* inverse Heusler Mn2CoAl (F-43m), +1.6% biaxial strain in the (001) plane: DFT-PBE (remark: doubtful) net magnetic moment μ 0.5 μB/atom [experiment: unstrained Mn2CoAl (F-43m): saturation moment per atom = 0.5 μB (polycrystal, 5 K, SQUID magnetometry)]
* LiAgFe₂O₄ (#74): DFT-r2SCAN net magnetic moment μ 0.0 μB/atom
* K₂CuFeBr₆ (#123): MS2 net magnetic moment μ 0.3 μB/atom
* Ba₂FeNbO₆ (#123), ordered, space group P4/mmm, 67% unlike pairs: LDA+U net magnetic moment μ 0.5 μB/atom
* La2FeNiGa4 (Amm2), +2.4% biaxial strain in the (001) plane: DFT-PBE net magnetic moment μ 0.3 μB/atom
* ZnNi₂O₄ (#227): DFT-PBEsol net magnetic moment μ 0.3 μB/atom
* VAl₃O₆ (#146), -3% equibiaxial strain in (0001), other strain components zero: DFT-PBEsol net magnetic moment μ 0.2 μB/atom
* AuCo₄In₃ (#187): DFT (LDA) net magnetic moment μ 0.8 μB/atom
* L10 NiFe (P4/mmm): DFT-PBE net magnetic moment μ 1.6 μB/atom [experiment: Fe0.5Ni0.5 (alloy, Fm-3m): saturation moment per atom = 1.69 μB (experimental value quoted from Swartzendruber et al.)]
* RuPBr (#187): rVV10 net magnetic moment μ 0.6 μB/atom
* Mn₂IrCo (#12), under 2.5 GPa pressure: DFT-PBEsol (remark: not the ground state) net magnetic moment μ 0.2 μB/atom
* Sr₃CdFe₂O₆ (#12), (100) in-plane biaxial strain of -1.6%: PW91 net magnetic moment μ 0.6 μB/atom